{"formula": "AlN", "sg": "Fm-3m", "case": "-2% biaxial strain in the (001) plane", "xc": "MEAM (force field)", "lowest optical phonon at the zone centre (negative if imaginary) [cm⁻¹]": 296.0}
{"formula": "Na2O", "sg": "Pn-3m", "case": "on the lattice of Ag2O", "xc": "r2SCAN", "calculated band gap [eV]": 1.2}
{"formula": "MoS₈V₂W", "sg": "P6̄m2, no. 187", "case": "-3% (0001) biaxial strain", "xc": "LDA", "magnetic moment [μB per atom]": 0.0}
{"formula": "C₂SiTa", "sg": "P6₃mc, no. 186", "xc": "SCAN", "remark": "doubtful: it includes the strain energy of another functional's geometry", "formation energy [eV per atom]": 0.0}
{"formula": "In2GaAlN4", "sg": "I-4", "case": "+3% biaxial strain in the (001) plane, other dimensions held", "xc": "GFN1-xTB (tight binding)", "energy relative to the unstrained cell [meV/atom]": 14.77, "mean in-plane stress, positive in tension [GPa]": 5.076}
{"formula": "As₈BGa₇", "sg": "Pm, no. 6", "xc": "GFN1-xTB (tight binding)", "remark": "without LO-TO splitting", "highest zone-center phonon [cm⁻¹]": 491}
{"formula": "W3TeO12", "sg": "Pmm2", "xc": "PBEsol", "remark": "doubtful", "hole mass (harmonic mean over directions) [m_e]": 1.647}
{"formula": "sodium peroxide (NaO)", "sg": "P6̄2m, no. 189", "case": "-1.6% (112̄0) biaxial strain", "xc": "PBE", "remark": "without LO-TO splitting", "highest zone-center phonon [cm⁻¹]": 840, "observed": "unstrained NaO (P-62m): highest zone-centre phonon = 793 cm⁻¹ (powder, Raman spectroscopy)"}
{"formula": "CoFe₃Ni₅Pt₃", "sg": "Pmm2, no. 25", "xc": "SevenNet-l3i5 (machine-learned potential)", "shear modulus (Hill average) [GPa]": 67.89, "Young's modulus (Hill average) [GPa]": 182.8, "Poisson's ratio (Hill average)": 0.346, "longitudinal speed of sound in a polycrystal [km/s]": 4.856, "transverse speed of sound in a polycrystal [km/s]": 2.355, "elastic Debye temperature [K]": 339.6}
{"formula": "ordered Sr₀.₅Ca₀.₅O", "sg": "R3̄m, no. 166", "case": "under uniaxial strain of +1.2% in the [0001] direction", "xc": "PBE", "calculated smallest direct gap [eV]": 3.650}
{"formula": "F₆TaZr", "sg": "Fm3̄m, no. 225", "xc": "LDA", "calculated band gap [eV]": 0.0}
{"formula": "ReSSe", "sg": "R3m, no. 160", "xc": "PBE+D3(BJ)", "density of states at the Fermi level [states/eV per atom]": 0.705, "mean Fermi velocity [10⁵ m/s]": 3.717}
{"formula": "beta-germanium(IV) nitride", "sg": "P6₃/m, no. 176", "case": "+1% (0001) biaxial strain", "xc": "PET-OMAD-S (machine-learned potential)", "volume [Å³ per atom]": 13}
{"formula": "PtRu₃", "sg": "Pm3̄m, no. 221", "xc": "LDA (VWN)", "calculated band gap [eV]": 0.0}
{"formula": "ordered Hg₀.₅Zn₀.₅S", "sg": "P6₃mc, no. 186", "case": "under uniaxial strain of +2.25% in the [11̄00] direction", "xc": "r2SCAN", "lattice constant a [Å]": 4.032, "lattice constant c [Å]": 26.36, "density [g/cm³]": 6.005, "mean distance to the nearest neighbour [Å]": 2.391, "shortest distance from S to its first shell of neighbours [Å]": 2.315, "longest distance from S to its first shell of neighbours [Å]": 2.548}
{"formula": "HfNbO₈Zr₂", "sg": "P4̄m2, no. 115", "case": "-0.75% (001) biaxial strain", "xc": "PBE", "lattice constant a [Å]": 3.573, "lattice constant c [Å]": 10.47, "density [g/cm³]": 7.231, "mean distance to the nearest neighbour [Å]": 2.058, "shortest distance from Zr to its first shell of neighbours [Å]": 2.067, "longest distance from Zr to its first shell of neighbours [Å]": 2.069}